Computed values

formula & symmetry & theory & volume [A^3/atom] & experiment \\
\hline
FeRhSi2 & P21 & r²SCAN & 12.1 & - \\
LiZnGeVN4 & I-4 & r2SCAN+rVV10 & 11.0 & - \\
magnesium fluoride & Pnma & r2SCAN+rVV10 & 11.2 & MgF2 (P42/mnm): volume 10.73 Å³/atom (diffraction) \\
RhPt₂ & Cmcm & r2SCAN+rVV10 & 14.7 & - \\
Na₂CuVO₄ & Pc & r²SCAN & 13.3 & - \\
ThV₂O₇ & P2₁/m & r2SCAN+U & 17.2 & ThV2O7 (Pna21): volume 14.23 Å³/atom (293 K, diffraction) \\
Tl₂Ca₂Te₃ & R3̄m & r²SCAN & 34.6 & - \\
Ta3Be2Si & Fddd & r²SCAN & 13.6 & - \\
lanthanum diarsenide & P2₁/c & PBEsol & 24.2 & LaAs2 (Cc): volume 24.90 Å³/atom (295 K, diffraction) \\
TiSn₃O₈ & Immm & r2SCANh & 11.6 & - \\
Cs2GeSe3 & C2/m & HSE06 & 39.8 & - \\
CoGe2O6 & P42/mnm & r²SCAN & 9.1 & - \\